With r2SCAN meta-GGA, we obtain for the (11-20) facet of ordered Ta₀.₅Nb₀.₅C [No. 187] (4.5 Å slab) a density of states within about 0.2 eV of the Fermi energy of 0.542 states/eV per atom.
With SevenNet-l3i5 (machine-learned potential), we obtain for MgGaN [P4/nmm] a softest optical mode frequency at q = 0 (negative if unstable) of 77.67 cm^-1.
With SevenNet-0 (machine-learned potential), we obtain for ReGe₂ [No. 12] a cell volume per atom of 16.4 Å^3/atom.
With DFT (PBEsol), we obtain for the (100) surface of GaAl2As3 [I-4m2] (8.0 Å film) a VBM depth below vacuum of 5.26 eV.
Calculations on Sc3CuS3Te2 [P-62m] with DFT (PBE) yield an effective mass of electrons of 1.39 m0.
With DFT (PBEsol), we obtain for Cuᵢ× in rock-salt tin monoselenide (32 atoms per supercell) a maximum displacement of a host atom from its unrelaxed position of 0.244 Å.
Calculations on a freestanding sheet of orthorhombic chromium(II) iodide (2-layer stack) with PBE+D3(BJ) yield a net magnetization of 1.33 Bohr magnetons per atom.
With DFT (PBE), we obtain for a (110) film of LiCl (about 7 Å thick, with Cu for the outermost Li) a VBM depth below vacuum of 5.32 eV.
Calculations on a freestanding sheet of HfSn₂S₆ [No. 12] (2-layer stack) with PBE+D3(BJ) yield a mean nearest-neighbor separation of 2.561 Å, a z_max − z_min of the atomic positions of 8.819 Å and a mean interlayer distance of 5.851 Å.
Calculations on the (110) facet of SnSSe [No. 74] (8.0 Å slab) with DFT (PBEsol) yield an E_surf of 0.33 J/m².
Calculations on Cs₂P₃ [No. 69] with HSE06@PBE yield a calculated max. energy gap near EF of 1.306 eV and a calculated occupied-unoccupied gap of 1.306 eV.
With r2SCAN meta-GGA, we obtain for a neutral H interstitial in Cd2GeSiO6 [R3] (40-atom cell) a maximum displacement of a host atom from its unrelaxed position of 0.731 Å.
Calculations on the (001) facet of Na₄IrO₄ [No. 87] (4.8 Å slab) with r2SCAN meta-GGA (remark: doubtful: it includes the strain energy of another functional's geometry) yield an E_surf of 0.39 J/m².
With DFT (PBEsol), we obtain for ordered Sc₀.₆Al₀.₄N [No. 12] a shortest nearest-neighbor distance of 2.077 Å.
Calculations on the (001) facet of Cd₃SSe₂ [No. 71] (17.7 Å slab) with TPSS (remark: doubtful: it includes the strain energy of another functional's geometry) yield an E_surf of 0.47 J/m².
With rev-vdW-DF2, we obtain for V_N× (site 1 of 2) in boron nitride (BN) [No. 187] (36-atom supercell at -3% (0001) epitaxial strain) a total spin moment ms of the cell of 0.969 μB and a maximum local spin moment of 0.090 μB.
Calculations on the (10-10) facet of BiPd [No. 194] (11.2 Å slab) with DFT (PBE) yield a work function φ of 4.20 eV.
Calculations on ordered YScAl₀.₅In₀.₅N₃ [No. 8] with PET-OMat-S (machine-learned potential) yield an isotropic aggregate VS of 4.360 km s⁻¹ and a Debye temperature derived from elastic moduli of 619.5 K.
With DFT (PBE), we obtain for the (001) surface of Sn4Ge3 [C2/m] (6.1 Å film) a density of states within about 0.2 eV of the Fermi energy of 0.400 states/eV per atom.
Calculations on ordered Hf₀.₂₅Zr₀.₇₅Al₃ [No. 38] with DFT (PBE) (remark: doubtful: it relaxed to a cell whose proportions differ from the given one's by over 8%) yield a density of states within about 0.4 eV of the Fermi energy of 0.262 states/eV per atom and a mixing energy relative to ZrAl₃ and HfAl₃ in the I4/mmm structure of 0.117 meV atom⁻¹.
Calculations on the (001) surface of HfGeO4 [I41/a] (8.0 Å film) with DFT (PBE) yield a CBM depth below vacuum of 4.02 eV.
Calculations on Se_Br in ordered CsCl₀.₇₅Br₀.₂₅ [No. 47] (1/4 substitution) with DFT-LDA yield a total spin moment ms of the cell of 1.001 μB.
With DFT (PBEsol), we obtain for the (100) facet of TiGaSb [No. 43] (3.9 Å slab) a mean nearest-neighbor separation of 2.607 Å, a slab thickness between the outermost nuclei of 3.312 Å and a shortest nearest-neighbor distance of 2.486 Å.
With HSE06 hybrid DFT, we obtain for B₂NP [No. 160] a calculated lowest direct band-gap energy E_dir of 2.446 eV.
Calculations on Co_Ru in hcp ruthenium [No. 194] (doped with 2.78% cobalt) with DFT (PBE) yield a cell parameter a of 2.714 Å, a unit cell dimension c of 4.285 Å, a mean dopant-site bond length (CN = 12) of 2.674 Å and a ΔV/V (per-atom volumes) of -0.579 %.
Calculations on Au_Zn in ordered Cd₀.₇₅Zn₀.₂₅S₀.₅Te₀.₅ [No. 35] (1/4 substitution) with r2SCAN meta-GGA yield a cell parameter a of 8.598 Å, a cell length b of 8.665 Å, a unit cell dimension c of 6.116 Å, a mean dopant-site bond length (CN = 4) of 2.631 Å and a ΔV/V (per-atom volumes) of 0.421 %.
With DFT (PBE), we obtain for Sn₃PbSeS₃ [No. 123] a cell volume per atom of 26.2 Å^3/atom.
Calculations on a freestanding sheet of TaSnS₄ [No. 10] (layer count 1) with PBE+D3(BJ) yield a cleavage energy of 0.41 J/m².
Calculations on a freestanding sheet of epsilon-indium monoselenide (3-layer stack) with r²SCAN+rVV10 yield a CBM depth below vacuum of 4.61 eV. In experiments on InSe (layered, R3m), the electron affinity is 4.45 eV (few layers).
Calculations on ordered W₀.₂₅Mo₀.₇₅ [No. 12] with DFT (PBEsol) yield a density of states within about 0.2 eV of the Fermi energy of 0.559 states/eV per atom.
With DFT (PBE), we obtain for the (001) facet of IrCoGeSi [No. 4] (9.6 Å slab) a mean nearest-neighbor separation of 2.368 Å, a slab thickness between the outermost nuclei of 7.751 Å and a shortest nearest-neighbor distance of 2.283 Å.
Calculations on a sheet of HfSSe [P3m1] (3 layers) with DFT (PBE) (remark: doubtful: it includes the strain energy of another functional's geometry) yield a cleavage energy of -0.02 J/m².